Compound & Symmetry & Case & Method & Average volume per atom [Å³/atom] & experimental value \\
\hline
PbGeSi & P-3m1 & -2.4% biaxial strain in the (0001) plane & DFT (PBEsol) & 26.0 & - \\
Sb4GaP3As2 & Cm & - & DFT (PBEsol) & 22.3 & - \\
NiTe2 & Pa-3 & - & DFT (PBEsol) & 21.0 & NiTe2 (P-3m1): volume = 22.94 Å³/atom (diffraction) \\
Cu4ZnCdAl2Te8 & Amm2 & +1% biaxial strain in the (001) plane & r2SCAN meta-GGA & 28.0 & - \\
ordered AlP0.5Sb0.5 & I-42d & - & DFT (PBEsol) & 24.4 & - \\
γ-germanium telluride & - & - & rev-vdW-DF2 & 27.0 & GeTe (Fm-3m): volume = 27.27 Å³/atom (diffraction) \\
ordered Ba0.5Sr0.5Si2 & P6/mmm & - & DFT (PBEsol) & 23.1 & - \\
RhCuAl6 & P-6m2 & - & DFT (PBEsol) & 15.2 & - \\
LiAgScAlSe4 & C2 & - & DFT (PBEsol) & 24.7 & - \\
AgAl4 & R-3m & -3.6% uniaxial strain along [1-100] & PET-OMat-S (machine-learned potential) & 16.5 & - \\
Ti4C2SnPb & P2/m & - & DFT (PBEsol) & 15.0 & - \\
V4NbCN4 & R3m & - & MACE-MPA-0 (machine-learned potential) & 9.1 & - \\